Calculated properties

1. NbAs (I41md, no. 109), +5.4% [100]/[001] shear strain: DFT (PBEsol) (remark: without LO-TO splitting) top zone-centre optical mode 284 cm-1 [experiment: NbAs (I41md): highest zone-centre phonon 268 cm⁻¹ (at room temperature, by Raman spectroscopy, on a single crystal)]
2. NaIF (I4/mmm, no. 139): r2SCAN meta-GGA (remark: without LO-TO splitting) top zone-centre optical mode 339 cm-1
3. Ca2HgF6 (Immm, no. 71), (001) in-plane biaxial strain of +1.2%: DFT (PBEsol) (remark: without LO-TO splitting) top zone-centre optical mode 361 cm-1
4. Ca2La4CoNi3 (Cm, no. 8), (001) in-plane biaxial strain of -2%: r2SCAN meta-GGA (remark: without LO-TO splitting) top zone-centre optical mode 179 cm-1
5. Mg2BN2Cl (C2/c, no. 15): B3LYP (remark: without LO-TO splitting) top zone-centre optical mode 1746 cm-1
6. NbAs2 (C2/m, no. 12), (001) plane strained biaxially by +1.5%, remaining dimensions unchanged: optPBE-vdW (remark: without LO-TO splitting) top zone-centre optical mode 262 cm-1 [experiment: unstrained NbAs2 (monoclinic, C2/m): highest zone-centre phonon 300 cm⁻¹ (single crystal, 10 K, polarized Raman scattering)]
7. CaMgAu2Sn (I-4m2, no. 119), in the SrMgAu2Sn lattice: HISS (remark: without LO-TO splitting) top zone-centre optical mode 215 cm-1
8. MgZn4SSe4 (I-4m2, no. 119), -1% uniaxial deformation along [001]: SevenNet-l3i5 (machine-learned potential) (remark: without LO-TO splitting) top zone-centre optical mode 316 cm-1
9. LiH4WNS4 (I-4, no. 82): HSE06+D3 (remark: without LO-TO splitting) top zone-centre optical mode 3418 cm-1
10. CuAlTe2 (I-42d): HSE06 hybrid DFT (remark: without LO-TO splitting) top zone-centre optical mode 324 cm-1
11. TaSi3C4 (R3m, no. 160): PET-OMAD-S (machine-learned potential) (remark: without LO-TO splitting) top zone-centre optical mode 832 cm-1
12. RaAuSeF (P4/nmm, no. 129), (110) plane strained biaxially by -1.5%, remaining dimensions unchanged: PET-MAD-S 1.6 (machine-learned potential) (remark: without LO-TO splitting) top zone-centre optical mode 232 cm-1
13. Cu8PdPt (P4/m, no. 83): MACE-MPA-0 (machine-learned potential) (remark: without LO-TO splitting) top zone-centre optical mode 222 cm-1
14. Bi3AlTe6 (R3m, no. 160): r2SCAN+D3(BJ) (remark: without LO-TO splitting) top zone-centre optical mode 265 cm-1
15. LiCaCoH6 (F-43m), -2% biaxial strain in the (110) plane: r2SCAN meta-GGA (remark: without LO-TO splitting) top zone-centre optical mode 1919 cm-1
16. Na2TaBiO6 (R3, no. 146), (10-10) plane strained biaxially by +1.6%, remaining dimensions unchanged: r2SCAN meta-GGA (remark: without LO-TO splitting) top zone-centre optical mode 798 cm-1